First-principles data

K1 Nb1 S3 (space group Amm2)
functional: DFT (PBEsol)
lattice constant a: 4.635 Å
lattice constant b: 6.899 Å
lattice constant c: 7.163 Å
density: 3.309 g/cm³
mean distance to the nearest neighbour: 2.475 Å

InAlTe2 (space group Cm), +3% uniaxial strain along [100]
functional: HSE06 hybrid DFT
lattice constant a: 7.105 Å
lattice constant b: 12.50 Å
lattice constant c: 6.866 Å
density: 5.016 g/cm³
mean distance to the nearest neighbour: 2.779 Å
shortest distance from In to its first shell of neighbours: 3.253 Å

C4H6N6O3 (space group C2/c), at 4 GPa
functional: HSE06+D3
lattice constant a: 12.24 Å
lattice constant b: 8.845 Å
lattice constant c: 6.412 Å
density: 2.009 g/cm³
mean distance to the nearest neighbour: 1.144 Å
shortest distance from C to its first shell of neighbours: 1.288 Å
observed: C4H6N6O3 (C2/c): a = 12.844, b = 8.919, c = 6.988 Å (100 K, X-ray diffraction, on the paper's own axes)

layered perovskite Sr2VO4, -1.5% biaxial strain in the (001) plane
functional: r2SCAN meta-GGA
lattice constant a: 3.741 Å
lattice constant c: 12.88 Å
density: 5.344 g/cm³
mean distance to the nearest neighbour: 2.099 Å
shortest distance from Sr to its first shell of neighbours: 2.510 Å
longest distance from Sr to its first shell of neighbours: 2.668 Å
observed: unstrained Sr2VO4 (I4/mmm): a = 3.839, c = 12.548 Å (powder, 305 K, synchrotron XRD)

T-phase bismuth ferrite, +1.2% uniaxial strain along [110]
functional: r2SCAN+rVV10
lattice constant a: 3.734 Å
lattice constant c: 4.659 Å
density: 8.000 g/cm³
mean distance to the nearest neighbour: 1.985 Å
shortest distance from Fe to its first shell of neighbours: 1.832 Å
longest distance from Fe to its first shell of neighbours: 1.975 Å
observed: unstrained BiFeO3 (R3c): density = 8.37 g/cm³

Ag1 Bi1 Co1 In1 (space group Pmn21), -2.25% uniaxial strain along [100]
functional: r2SCAN meta-GGA
lattice constant a: 3.243 Å
lattice constant b: 7.196 Å
lattice constant c: 7.002 Å
density: 9.971 g/cm³
mean distance to the nearest neighbour: 2.662 Å
shortest distance from In to its first shell of neighbours: 2.628 Å

Ni3Si4 (space group C2/m), +2.4% biaxial strain in the (010) plane
functional: r2SCAN meta-GGA
lattice constant a: 11.03 Å
lattice constant b: 3.533 Å
lattice constant c: 4.744 Å
density: 5.345 g/cm³
mean distance to the nearest neighbour: 2.328 Å
shortest distance from Ni to its first shell of neighbours: 2.310 Å

Ca2 O4 Zr1 (space group I4/mmm)
functional: HSE06 hybrid DFT
lattice constant a: 4.082 Å
lattice constant c: 12.07 Å
density: 3.886 g/cm³
mean distance to the nearest neighbour: 2.089 Å